First-principles data

We ran DFT (LDA) on nitrogen-site oxygen (O_N) (next to 3 Ta and 3 V) in N3 Nb1 Ta1 V1 (No. 156) (site fraction 1/12) and found that its unit-cell edge length a is 2.859 angstrom, its unit-cell edge length c is 8.318 angstrom, its mean distance between the dopant and its 6 nearest neighbours is 2.162 angstrom and its atomic volume change ΔΩ/Ω0 is 0.197 %.
We ran HSEsol on the (11-20) surface of Pb2TeS (R-3m) (4.4 Å film) and found that its electron affinity is 3.16 eV.
We ran DFT-PBEsol on the (110) surface of TaNbC2 (P4/mmm) (11.1 Å film) and found that its D(E) averaged from about 0.2 eV below to about 0.2 eV above EF is 0.352 states/eV per atom.
We ran DFT-r2SCAN on As2 Mg1 P4 Zn2 (No. 111) and found that its unit-cell edge length a is 5.711 angstrom and its unit-cell edge length c is 5.797 angstrom.
When a neutral La interstitial in CaLaCu4Ge4 (C2/m) (30-atom cell, from the pure elements) is calculated with DFT-PBE, the E_f is 1.71 eV.
We ran DFT-r2SCAN on a (11-20) slab of Al2 As1 Ga1 Sb2 (No. 156) (t_film = 8.6 Å) and found that its electron affinity is 4.04 eV.
We ran DFT (LDA) on the (100) surface of PdZnAl4 (I422) (12.4 Å film) (remark: doubtful: it includes the strain energy of another functional's geometry) and found that its surface formation energy is 1.29 J/m^2.
We ran PBE+D3(BJ) on a sheet of NbWS2Se2 (Cm) (2 layers) and found that its D(E) averaged from about 0.2 eV below to about 0.2 eV above EF is 0.538 states/eV per atom.
We ran DFT-r2SCAN on a (11-20) slab of Al1 B1 N2 (No. 156) (t_film = 8.6 Å) and found that its electron affinity is 2.12 eV.
When C2 Hf1 N3 Nb2 Ti2 (No. 44) is calculated with PET-OMat-S (machine-learned potential), the volume is 10.9 Å³/atom.
When PdNiGaAl (P4mm) is calculated with DFT-PBEsol (remark: without LO-TO splitting), the top zone-centre optical mode is 322 cm⁻¹.
We ran DFT (LDA) on FeCoB (Fmmm) (remark: doubtful: it includes the strain energy of another functional's geometry) and found that its ΔEf is -0.39 eV/atom.
We ran DFT-PBE on a (100) slab of Cd3 S1 Se2 (No. 119) (t_film = 8.6 Å) and found that its surface formation energy is 0.29 J/m^2.
When In4As3Sb (P3m1) is calculated with DFT-PBE, the unit-cell edge length a is 4.445 angstrom, the unit-cell edge length c is 14.63 angstrom, the calculated density is 5.348 g cm⁻³, the avg. NN distance rNN is 2.703 angstrom and the minimum nearest-neighbour distance is 2.678 angstrom.
When a (010) slab of Al4 Ta1 Ti1 (No. 38) (t_film = 3.9 Å) is calculated with DFT-PBEsol, the electron work function is 4.25 eV.
When nickel-site copper (CuNi) in Al3 Ni2 (No. 166) (with 7.14% copper) is calculated with DFT-PBEsol, the unit-cell edge length a is 2.750 angstrom, the unit-cell edge length c is 30.70 angstrom, the mean distance between the dopant and its 12 nearest neighbours is 2.636 angstrom and the atomic volume change ΔΩ/Ω0 is 0.354 %.
We ran DFT-HSE06 on Ga1 In1 Te2 (No. 23) (remark: doubtful: it includes the strain energy of another functional's geometry) and found that its ΔH_mix relative to InTe (I4/mcm) and GaTe (I4/mcm) is 7.126 meV per atom.
We ran DFT-PBE on a (001) slab of Cr1 Ge1 Mo1 Si1 (No. 4) (t_film = 9.7 Å) and found that its surface formation energy is 2.22 J/m^2.
When SiGe2N4 (I-42d) is calculated with vdW-DF-cx, the volume is 11.0 Å³/atom.
When Si8 Ti1 V2 Zr1 (No. 21) is calculated with AM05, the ΔEf is -0.62 eV/atom.
We ran revPBE+D3(BJ) on SnCuO2 (P4/nmm) and found that its D(E) averaged from about 0.2 eV below to about 0.2 eV above EF is 0.314 states/eV per atom.
We ran PBEsol+D3 on hexagonal CdTe (No. 186) and found that its theoretical bandgap energy is 0.91 eV. As measured, CdTe (P63mc) has a band gap of 1.47 eV (film, UV-Vis absorption).
When a freestanding sheet of Ga1 In1 Se1 Te1 (No. 156) (2 ML) is calculated with PET-OMAD-S+D3(BJ) (machine-learned potential), the cleaving energy is 0.39 J/m^2.
When Hg6 Mg1 S6 Se2 Zn1 (No. 8) is calculated with DFT-HSE06 (remark: doubtful: it includes the strain energy of another functional's geometry), the ΔH_mix relative to Hg3ZnS3Se (Pm) and Hg3MgS3Se (Pm) is 0.336 meV per atom.